First-principles data

crystal, space group, case, functional, remark, result, measured
CdCaNaSb, "F-43m, cubic", -, PBEsol, -, calculated Eg 0.24 eV, -
AuKBr₂, "P6₃/mmc, hexagonal", -, PBEsol, -, cell volume per atom 44.2 Å^3/atom, -
MoNb₂Ti, "Fm-3m, cubic", -, PET-OMAD-S (machine-learned potential), -, heat of formation -0.06 eV/atom, -
FeRh (iron rhodium), "Pmma, orthorhombic", -, WC, not the ground state, net spin moment 0.87 μB/atom, "FeRh (CsCl-type, Pm-3m): saturation moment per atom 1.85 μB (polycrystal, 52.0 at.% Rh; high-temperature ferromagnetic phase, extrapolated to 0 K, magnetization)"
ZrRuFeGe, F-43m, -, HSE06, -, calculated lowest direct bandgap 1.437 eV; harmonic average of the effective mass of holes over crystal directions 0.258 m₀; polycrystalline shear modulus in the Voigt-Reuss-Hill approximation 122.0 GPa; isotropic Young's modulus in the Voigt–Reuss–Hill (VRH) scheme 308.0 GPa; elastic tensor component C11 375.6 GPa; elastic tensor component C12 136.0 GPa, -
CuCa₂B, "R3m, rhombohedral", -, rev-vdW-DF2, doubtful: it includes the strain energy of another functional's geometry, heat of formation 0.02 eV/atom, -
MoZrS₂SeTe, "P1, triclinic", -, MS0, -, density of states within about 0.4 eV of the Fermi energy 0.528 states/eV per atom, -
LuSb₂O₄Cl, "P4/mmm, tetragonal", +2.4% biaxial strain in the (100) plane, r2SCAN, -, softest optical mode frequency at q = 0 (negative if unstable) 60.18 1/cm; average electronic part of the relative permittivity 5.389; zero-frequency electronic refractive index (directional average) 2.321, -
VP4, C2/c, -0.8% biaxial strain in the (100) plane, r2SCAN, -, a 5.260 Å; b-axis length 10.87 Å; length of lattice vector c 5.800 Å; crystal density 3.733 g cm⁻³; mean distance to the closest neighbouring atom 2.236 Å; shortest P–neighbor distance in the first coordination shell 2.211 Å, "VP4 (C2/c): a = 5.259, b = 10.997, c = 5.879 Å (structure refinement, on the paper's own axes)"
Zr2W3Al, R-3m, -, r2SCAN, -, cell volume per atom 18.1 Å^3/atom, -
BeCsBrCl₂, "Cc, monoclinic", +1.2% uniaxial strain along [100], r²SCANh, -, calculated lowest direct bandgap 6.513 eV, -
Li₄NaCsAsP, "Pmm2, orthorhombic", -, r2SCAN, -, cell volume per atom 23.4 Å^3/atom, -